DFT results

| Compound | Space group | Functional | Remark | ΔH$_{f}$ [eV atom⁻¹] | measured |
|---|---|---|---|---|---|
| Na$_{2}$Te$_{4}$Zn$_{3}$ | P$\bar{4}$3m | SevenNet-0 (machine-learned potential) | - | -0.54 | - |
| N$_{4}$NbO$_{4}$Ta$_{3}$ | Cm | r²SCAN | - | -2.12 | - |
| ReWS4 | Cm, monoclinic | MACE-MPA-0 (machine-learned potential) | doubtful: it includes the strain energy of another functional's geometry | -0.58 | - |
| AsMgPSi | I2$_{1}$2$_{1}$2$_{1}$ | PET-OMat-S (machine-learned potential) | - | -0.36 | - |
| ordered AlAs$_{0.25}$P$_{0.75}$ | P$\bar{4}$3m | PET-OMAD-S (machine-learned potential) | - | -0.53 | - |
| CoIrMo$_{6}$ | Pm$\bar{3}$ | PET-OMat-S (machine-learned potential) | - | -0.03 | - |
| titanium aluminide | C2/m | GGA-PBEsol | - | -0.36 | TiAl (P4/mmm): formation enthalpy = -72.81 kJ/mol |
| ScAlN2 | Pna21 | r²SCAN | - | -1.74 | - |
| L12-ordered AgAu$_{3}$ | - | RPBE | - | -0.05 | - |
| TaW2Mo2 | Fmm2 | PET-OMAD-S (machine-learned potential) | - | -0.03 | - |
| GeSc$_{4}$SnTe$_{8}$ | C222 | AM05 | doubtful: it includes the strain energy of another functional's geometry | -0.81 | - |
| SSb$_{4}$Se$_{2}$Te$_{3}$ | Cm | r2SCAN+D3(BJ) | - | -0.22 | - |